Computed values

formula & symmetry & case & method & result & expt. \\
\hline
NiAu & R$\bar{3}$m, No. 166 & at the lattice parameters of PdAu & TPSS & net spin moment 0.3 μB per atom & - \\
Pt$_{5}$NiAg$_{4}$ & P4/mmm, No. 123 & - & AM05 & calculated E$_{g}$ 0.0 eV & - \\
Ag₂SmGe₂ & I4/mmm, no. 139 & - & PBEsol+U+SOC & net spin moment 1.2 μB per atom & - \\
VCuGa$_{2}$ & P4/mmm, No. 123 & - & DFT (LDA) & DOS within ~0.2 eV of E$_{F}$ 0.361 states/eV per atom; ⟨v$_{F}$⟩ 4.082 10⁵ m/s & - \\
fcc Ir & Fm$\bar{3}$m, No. 225 & - & DFT-PBEsol & cell volume per atom 14 Å³ per atom & volume = 14.15 Å³/atom (diffraction) \\
MgZrCoRh & P-42m & - & MACE-MPA-0 (machine-learned potential) & K$_{0}$ 125 GPa & - \\
HfTa$_{2}$N & P4/nmm, No. 129 & - & DFT-PBEsol & elastic stiffness c33 360.5 GPa; elastic stiffness c44 86.97 GPa; Poisson's ratio (Hill) 0.340; longitudinal wave speed c$_{L}$ in a polycrystal 4.657 km/s; shear sound speed (polycrystalline) 2.294 km/s; Debye characteristic temperature from elastic data 312.2 K & - \\
Y$_{3}$TiO & Pm$\bar{3}$m, No. 221 & - & DFT-r2SCAN & elastic stiffness c44 60.60 GPa; maximum local spin moment 1.383 μB; Poisson's ratio (Hill) 0.260; longitudinal wave speed c$_{L}$ in a polycrystal 5.144 km/s; shear sound speed (polycrystalline) 2.928 km/s; Debye characteristic temperature from elastic data 343.2 K & - \\